DFT results

Calculations on the (111) surface plane of vacancy-ordered double perovskite Rb₂PdCl₆ (t_film = 11.4 Å) with vdW-DF yield a CBM depth below vacuum of 5.23 eV.
Calculations on the (112̄0) surface plane of AgBiS₂ [R3̄m] (t_film = 4.1 Å) with HSE06 yield a calculated electronic band gap of 3.02 eV. Experiment gives bulk AgBiS2 (alloy, Fm-3m) a band gap of 0.98 eV (295 K, UV-Vis-NIR absorption).
With PBE0@PBE, we obtain for the (110) surface plane of BN [F4̄3m] (t_film = 12.8 Å) a calculated electronic band gap of 4.67 eV. When bulk BN (zincblende, F-43m) is measured, the band gap is 6.4 eV (300 K).
Calculations on the (010) surface plane of FeCoNi [Imm2] (t_film = 5.2 Å) with LDA (remark: doubtful) yield an electronic density of states near the Fermi level (within about 0.2 eV) of 1.328 states/eV per atom.
With PBEsol, we obtain for the (100) surface plane of Cu₂CdTiS₄ [I4̄2m] (t_film = 8.2 Å) a CBM depth below vacuum of 5.54 eV.
With PBEsol, we obtain for the (010) surface plane of ordered Sb₂Se₁.₅Te₁.₅ [C2/m] (t_film = 4.1 Å) an avg. NN distance r_NN of 2.641 angstrom, an extent of the slab's atomic coordinates along the surface normal of 3.990 angstrom and a smallest interatomic separation of 2.545 angstrom.
With HSEsol, we obtain for Bi substituting for Se (next to 3 Mo) in WMo3S5Se3 [Pm] (1 in 6) a calculated largest energy gap near the Fermi level of 0.958 eV and a calculated electronic gap between occupied and empty levels of 0.000 eV.
Calculations on Sn substituting for Sc in Sc2O3 [R-3c] (25% Sn) with PBEsol (remark: doubtful: the moment doesn't fit the electron count, so bands are partly filled on this k-mesh) yield a total magnetic moment per cell of 0.658 μ_B and a maximum spin magnetic moment on a single atom of 0.171 μ_B.